First-principles data

Crystal	Space group	System	Theory	Result	lab value
KYS2	R3m, #160	-	HSE06	calculated band gap 3.44 eV	KYS2 (R-3m): optical gap 4.01 eV (at room temperature, from photoluminescence excitation spectra, on an Eu-doped single crystal)
CoTiO3 (cobalt metatitanate)	R-3, #148	-	r2SCAN+U+rVV10	net moment 0.00 μB/atom	-
Mn2Fe3Co	P4mm, #99	-	r2SCAN	largest atomic moment 3.25 μB; magnetisation 0.00 T; size of the spin polarisation at Fermi level 0.0 %; lead of parallel spins over the best other order -86 meV per magnetic atom	-
cubic barium bismuth oxide	Fm-3m, #225	-	r2SCANh	net moment 0.00 μB/atom	-
MnRhAs	P4/nmm, #129	-	r2SCAN	net moment 1.19 μB/atom	-
LiRhSi	Pnma, #62	nonmagnetic calculation	r2SCAN	energy of formation -0.66 eV/atom	-
Hg4CdSeS4	C2	-	r2SCAN	energy of formation -0.34 eV/atom	-
NaGdCuI5	C2, #5	-	r2SCAN	energy of formation -1.19 eV/atom	-